{"formula": "CsRb4Br5", "sg": "Immm", "case": "K substituting for Rb (site 2 of 2), 1 in 12", "xc": "DFT-HSE06", "computed width of the largest electronic gap close to E_F [eV]": 5.435, "computed gap between the highest occupied and lowest unoccupied levels [eV]": 5.435}
{"formula": "HfRu₃Zr₂(10-10) surface", "sg": "No. 164", "case": "11.8 Å thick layer", "xc": "DFT-r2SCAN", "surface energy σ [J m⁻²]": 2.53}
{"formula": "chalcopyrite AISe", "sg": "No. 122", "xc": "DFT (LDA)", "remark": "doubtful: it includes the strain energy of another functional's geometry", "E_form [eV per atom]": -0.34, "measured": "formation enthalpy = -241.8 kJ/mol, or -0.6265 eV/atom"}
{"formula": "Ga₄MgSr(11-20) surface", "sg": "No. 191", "case": "9.1 Å thick layer", "xc": "DFT-r2SCAN", "remark": "doubtful", "vacuum work function [eV]": 3.67}
{"formula": "CuAlTe₂ (copper aluminium ditelluride)", "sg": "No. 122", "case": "P atom occupying a Cu lattice site, sublattice concentration 1/8", "xc": "PBE0-1/3", "remark": "doubtful", "computed width of the largest electronic gap close to E_F [eV]": 1.517, "computed gap between the highest occupied and lowest unoccupied levels [eV]": 1.517, "measured": "undoped CuAlTe2 (I-42d): band gap = 2.06 eV (approximate)"}
{"formula": "BeHg₃S₄", "sg": "No. 215", "xc": "sX-LDA", "computed VBM–CBM gap [eV]": 1.04}
{"formula": "CHf₂N₃Ti₂", "sg": "No. 160", "case": "neutral Ti vacancy defect (next to 3 C and 3 N), 32-site supercell, all Δμ = 0 relative to the elemental phases", "xc": "DFT-PBEsol", "formation energy E_f [eV]": 5.96}
{"formula": "CdZn3S4", "sg": "Cm", "case": "(010) surface, 5.8 Å film", "xc": "DFT (LDA)", "computed lowest direct band-gap energy E_dir [eV]": 2.313, "measured": "Cd0.25Zn0.75S (alloy, P63mc): band gap = 3.2 eV (film, optical absorption)"}
{"formula": "cubic indium mononitride", "case": "Nb atom occupying an In lattice site, sublattice concentration 1/16", "xc": "DFT-r2SCAN", "substitutional energy [eV]": -1.47}
{"formula": "CoSiTi", "sg": "No. 157", "case": "Rh atom occupying a Si lattice site (next to 6 Co and 3 Ti), sublattice concentration 1/9", "xc": "HSEsol+SOC", "D(E) averaged from about 0.4 eV below to about 0.4 eV above E_F [states/eV per atom]": 0.373}
{"formula": "InS₂Te(10-10) surface", "sg": "No. 166", "case": "5.4 Å thick layer", "xc": "PET-OMAD-S (machine-learned potential)", "surface energy σ [J m⁻²]": 0.41}
{"formula": "SSe₇Sn₃Zr", "sg": "No. 1", "case": "neutral S-on-Se antisite (site 1 of 7), 24-site supercell, all Δμ = 0 relative to the elemental phases", "xc": "HSE06+D3(BJ)", "remark": "doubtful: it includes the strain energy of another functional's geometry", "formation energy E_f [eV]": -0.36}
{"formula": "Br₆Rb₂Zr(111) surface", "sg": "No. 225", "case": "6.1 Å thick layer", "xc": "r2SCAN+rVV10", "computed lowest direct band-gap energy E_dir [eV]": 3.296}
{"formula": "Ge₆Hf₄Ru₇", "sg": "No. 229", "case": "Nb atom occupying a Hf lattice site, sublattice concentration 1/8", "xc": "PET-OMat-S (machine-learned potential)", "substitutional energy [eV]": 1.31}
{"formula": "Al₂In₃P₃Sb₂", "sg": "No. 8", "xc": "r2SCAN+rVV10+SOC", "computed VBM–CBM gap [eV]": 0.87}
{"formula": "PrCd2", "sg": "P6/mmm", "case": "(10-10) surface, 8.8 Å film", "xc": "DFT-PBEsol", "vacuum work function [eV]": 4.22}